{"compound": "Zn2Ga12Al5", "space_group": "C2/m", "method": "DFT-r2SCAN", "atomic volume [A^3/atom]": 18}
{"compound": "Sr2PrPaBi4", "space_group": "P2/m", "method": "r2SCAN+rVV10", "atomic volume [A^3/atom]": 36}
{"compound": "MnFe2PtN", "space_group": "P4/mmm", "method": "DFT-r2SCAN", "atomic volume [A^3/atom]": 12}
{"compound": "USeI", "space_group": "Pmmn", "method": "r2SCAN+rVV10", "atomic volume [A^3/atom]": 38}
{"compound": "Ag4Au2Ga", "space_group": "Cmmm", "method": "DFT-r2SCAN", "atomic volume [A^3/atom]": 18}
{"compound": "Na3Ba(O2)4", "space_group": "I4/mmm", "method": "DFT-r2SCAN", "atomic volume [A^3/atom]": 14}
{"compound": "CsMnGa2(PO4)3·2H2O", "space_group": "C2/c", "method": "r2SCAN+U", "atomic volume [A^3/atom]": 12, "experiment": "volume = 11.82 Å³/atom (296 K, diffraction)"}
{"compound": "Co(C4H6N8)(N3)2", "space_group": "P-1", "method": "r2SCAN+rVV10", "atomic volume [A^3/atom]": 10, "experiment": "volume = 10.53 Å³/atom (293 K, diffraction)"}
{"compound": "C16H14F3N3O3", "space_group": "P-1", "method": "r2SCAN+rVV10", "atomic volume [A^3/atom]": 9}
{"compound": "TaSe3", "space_group": "Pmmn", "method": "r2SCAN+rVV10", "atomic volume [A^3/atom]": 23}
{"compound": "La2In", "space_group": "Cmcm", "method": "DFT-r2SCAN", "atomic volume [A^3/atom]": 32}
{"compound": "LiCe2HfS5", "space_group": "Cmc2_1", "method": "DFT-r2SCAN", "atomic volume [A^3/atom]": 21}
{"compound": "RbKAsCl6", "space_group": "P312", "method": "r2SCAN+rVV10", "atomic volume [A^3/atom]": 33}
{"compound": "Sr5(BO3)3F", "space_group": "Pnma", "method": "DFT-r2SCAN", "atomic volume [A^3/atom]": 14, "experiment": "volume = 13.86 Å³/atom (diffraction)"}
{"compound": "SiTe", "space_group": "Cmc21", "method": "r2SCAN+rVV10", "atomic volume [A^3/atom]": 29}
{"compound": "La3Y", "space_group": "I4/mmm", "method": "DFT-r2SCAN", "atomic volume [A^3/atom]": 36}
{"compound": "MgAl5S8", "space_group": "F-43m", "method": "DFT-r2SCAN", "atomic volume [A^3/atom]": 18}
{"compound": "TiFe5Al4", "space_group": "P4/mmm", "method": "DFT-r2SCAN", "atomic volume [A^3/atom]": 12}
{"compound": "K6Zn3F14", "space_group": "P3", "method": "DFT-r2SCAN", "atomic volume [A^3/atom]": 18}
{"compound": "C24H22Cl2N4O6", "space_group": "P-1", "method": "r2SCAN+rVV10", "atomic volume [A^3/atom]": 9}
{"compound": "C32H28N6NiO4", "space_group": "P-1", "method": "r2SCAN+rVV10", "atomic volume [A^3/atom]": 9}
{"compound": "La3PdIn11", "space_group": "P4/mmm", "method": "DFT-r2SCAN", "atomic volume [A^3/atom]": 26}
{"compound": "FrLiNd2O4", "space_group": "Cmcm", "method": "DFT-r2SCAN", "atomic volume [A^3/atom]": 17}
{"compound": "Cs3Cu2CdBr9", "space_group": "P-3m1", "method": "r2SCAN+rVV10", "atomic volume [A^3/atom]": 29}